Calculated properties

A (001)-oriented surface of W2Mo [Fmmm] (20.2 Å film) was studied in DFT-PBE, where its density of states within about 0.2 eV of the Fermi energy equals 0.625 states/eV per atom.
Within r²SCAN+SOC, Cu2TeSe [P-6m2] is found to have a density of states within about 0.2 eV of the Fermi energy of 0.549 states/eV per atom.
A (11-20)-oriented surface of Zn2SSe [R3m] (5.8 Å film) was studied in DFT-PBEsol, where its E_surf equals 0.48 J/m².
Within DFT-r2SCAN, CaZnMn4Se8 [F-43m] (remark: not the ground state) is found to have a density of states within about 0.4 eV of the Fermi energy of 0.395 states/eV per atom, a spin polarization ratio near the Fermi energy of 99.80 % and a maximum local spin moment of 3.973 μB.
Nb replacing W (NbW) in WGeSi [I4mm] (1 in 9) was studied in DFT-PBE (remark: doubtful: it includes the strain energy of another functional's geometry), where its substitutional energy equals -0.87 eV.
Within DFT-PBEsol, the (0001) surface of hcp Zn [P63/mmc] (12.4 Å film) is found to have a density of states within about 0.2 eV of the Fermi energy of 0.226 states/eV per atom.
Within DFT-PBE, N replacing O (NO) (site 1 of 5) in W3MoO12 [Amm2] (1 in 24) is found to have a length of lattice vector a of 5.348 angstrom, a lattice parameter b of 10.70 angstrom, a c of 8.062 angstrom, an average nearest-neighbor distance at the doped site of 1.708 angstrom and a volume change per atom of 0.230 %.
Within DFT-HSE06, Cu2WS4 [P-42m] is found to have a calculated energy band gap of 2.11 eV. When Cu2WS4 (I-42m) is measured, the optical gap is 2.1 eV (roughly, at an unstated temperature, by diffuse reflectance, on a powder).
The neutral Cd self-interstitial (Cd_{i}) in Cd7S5Se2 [R3m] (42-atom cell, from the pure elements) was studied in r²SCAN+rVV10 (remark: doubtful: it includes the strain energy of another functional's geometry), where its formation energy E_f equals 2.08 eV.
HfSnS2Se2 [Cm] was studied in DFT-PBEsol, where its K_0 equals 37 GPa.
Neutral interstitial F (F_{i}) in trigonal Te [P3_121] (27-atom cell) was studied in DFT-PBE, where its calculated ε(lowest unoccupied) − ε(highest occupied) equals 0.000 eV.
Al13Ge2P12As3 [P1] (far pair) was studied in DFT-PBE (remark: doubtful: the reference from which the result counts may be unsound), where its pairwise interaction energy ΔE_int (positive = repulsive) equals -0.044 eV.